Calculated properties

Pb2Se3S (Fmm2) was studied in DFT-r2SCAN (remark: doubtful: the gap is so narrow that the bands may be crossed or inverted), where its computed bandgap equals 0.02 eV. NbIrSn (F-43m) was studied in DFT-r2SCAN, where its νH equals 0.317, its speed of sound (longitudinal, polycrystalline) equals 5.108 km s⁻¹, its shear sound speed (polycrystalline) equals 2.643 km s⁻¹ and its elastic-constant Debye temperature TD equals 325.0 K. Within DFT-r2SCAN, Cu2ZnSiS4 (Pmn21) (at 5 GPa) is found to have a cell parameter a of 7.180 Å, a unit-cell edge length b of 6.292 Å, a unit cell dimension c of 6.028 Å, a density of 4.253 g/cm^3, a mean nearest-neighbour distance of 2.169 Å and a shortest Cu–neighbor distance in the first coordination shell of 2.229 Å. When Cu2ZnSiS4 (orthorhombic wurtz-stannite, Pmn21) at ambient pressure is measured, the density is 3.94 g/cm³ (observed). When Cu2ZnSiS4 (Pmn21) is measured, a = 7.437, b = 6.4, c = 6.139 Å (296 K, diffraction, on the paper's own axes). Within PET-OMAD-S (machine-learned potential), ZrNb2Si2 (P4/mbm) is found to have a wavenumber of the lowest-lying optical phonon at the Brillouin zone centre (negative if imaginary) of 117.7 cm⁻¹.